Ta<sub>2</sub>NbVTeSe<sub>7</sub>, nanosheet
functional: RPBE
remark: doubtful
work function φ: 4.72 eV

1T-TaSe<sub>2</sub>, nanosheet, number of layers: 2
functional: PBE+D3(BJ)
work function φ: 4.75 eV
measured: TaSe2 (P63/mmc): work function = 5.5 eV (film, 4 layers, in-situ ultraviolet photoemission)

orthorhombic Ca<sub>2</sub>InN (Cmcm), (001) surface, film thickness 10.0 Å
functional: PBE
work function φ: 3.24 eV

orthorhombic Ta<sub>3</sub>CN<sub>2</sub> (Amm2), (010) surface, film thickness 9.2 Å
functional: WC
work function φ: 4.26 eV